First-principles data

Within DFT (PBEsol), cubic potassium hexafluorosilicate (Fm-3m, cubic) (uniaxial strain ∥ [111]: +3%) is found to have a cell volume per atom of 14.9 A^3/atom. In the lab, unstrained K2SiF6 (Fm-3m) shows a volume of 14.99 Å³/atom (diffraction).
Within hybrid DFT (HSE06), ordered MoS0.5SeTe0.5 (P3m1, trigonal) is found to have a calculated lowest direct bandgap of 1.953 eV.
Within DFT (PBE), PbSi2N4 (P21/m, monoclinic) is found to have a hole conductivity effective mass (directional harmonic mean) of 1.398 m_e.
Within rev-vdW-DF2, W3MoS4Se4 (Pmm2) (at 2 GPa) is found to have a cell length a of 3.215 Å, a lattice parameter b of 12.39 Å, a c lattice constant of 5.570 Å, a density of 8.169 g/cm^3, a nearest-neighbor distance averaged over all atoms of 2.473 Å and a shortest S–X distance (X in the first shell) of 2.415 Å.
cuprous oxide (Pn-3m, cubic) (+2.25% shear, axes [001] and [110]) was studied in PET-OMat-S (machine-learned potential), where its strain energy equals 0.031 meV atom⁻¹ and its shearing stress equals 0.009 GPa.
Within GFN1-xTB (tight binding), Bi3SbSe6 (R-3m) is found to have a cell volume per atom of 26.0 A^3/atom.
ordered Zr0.25Ti0.75O2 (P-4m2, tetragonal) ((110)-plane biaxial strain: -3.6%) was studied in DFT (r2SCAN), where its cell volume per atom equals 11.8 A^3/atom.
B2 ruthenium aluminide (Pm-3m, cubic) ((001)-plane biaxial strain: -1.2%) was studied in DFT (r2SCAN), where its density equals 8.126 g/cm^3, its nearest-neighbor distance averaged over all atoms equals 2.571 Å, its shortest Ru–X distance (X in the first shell) equals 2.571 Å, its largest Ru–ligand distance in the first coordination shell equals 2.571 Å and its strain component in the direction normal to (001) equals 1.096 %. In experiments on unstrained RuAl (B2, Pm-3m), the density is 7.95 g/cm³.
Within DFT (PBEsol), indium bismuthide (Immm, orthorhombic) (uniaxial strain ∥ [100]: -0.5%) is found to have a cell volume per atom of 28.9 A^3/atom. As measured, unstrained InBi (P4/nmm) has a volume of 29.88 Å³/atom (diffraction).
Within rev-vdW-DF2, ZnSnO2 (P4/nmm, tetragonal) is found to have a calculated lowest direct bandgap of 1.526 eV.
Within DFT (r2SCAN), sulfur (Pm-3m, cubic) (remark: doubtful) is found to have a polycrystalline P-wave velocity of 6.039 km s⁻¹, a speed of sound (shear waves, polycrystal) of 2.340 km s⁻¹ and a θD from elastic constants of 307.6 K. When S (α, orthorhombic, Fddd) is measured, the Debye temperature is 527 K (298 K).
Within DFT (LDA), MoTaS4 (P-6m2, hexagonal) (remark: without LO-TO splitting) is found to have a maximum zone-center phonon frequency (no LO-TO splitting) of 451 cm-1.
Within HSE06@PBE, Hg3PbSe2Te2 (Cm, monoclinic) is found to have a calculated lowest direct bandgap of 1.026 eV.
TiWSi2 (Pmm2, orthorhombic) ((001) in-plane biaxial strain of +2%, no out-of-plane cell relaxation) was studied in DFT (PBE), where its average DOS within approximately ±0.2 eV of the Fermi level equals 0.416 states/eV per atom and its mean Fermi velocity ⟨vF⟩ equals 5.874 10⁵ m/s.
Al2ScGaO6 (Pmma, orthorhombic) (Pmma ordering, 33% unlike pairs) was studied in rSCAN (remark: doubtful: it includes the strain energy of another functional's geometry), where its energy relative to the Imm2 ordering equals -2.227 meV atom⁻¹.
ordered W0.5Mo0.5Te2 (P-6m2, hexagonal) was studied in rev-vdW-DF2, where its compression modulus equals 40 GPa.